First-principles data

Crystal; Space group; System; Method; Remark; Average volume per atom [Å3/atom]; experiment
α-V2O5; Pmmn; -; MACE-MPA-0 (machine-learned potential); doubtful: it relaxed to a cell whose proportions differ from the given one's by over 8%; 14.3; volume 12.65 Å³/atom (diffraction)
rubidium cadmium phosphide RbCdP; P63/mmc; -; PBEsol; -; 29.2; -
KNa2Au3SbP; R3m; -; HSE06; -; 25.4; -
BaCO3; R3m; +1% biaxial strain in the (0001) plane; OFR2; -; 14.4; unstrained BaCO3 (Pnma): volume 15.23 Å³/atom (diffraction)
Ag2InAlSeS3; P1; -; PBEsol; -; 23.0; -
indium aluminum phosphide InAl4P5; R3m; pressurized to 4.5 GPa; OFR2; -; 20.3; -
intermetallic Hf2V3Rh; R-3m; -; SevenNet-l3i5 (machine-learned potential); -; 16.2; -
intermetallic ScHfRu2; Immm; -; r2SCAN; -; 16.5; -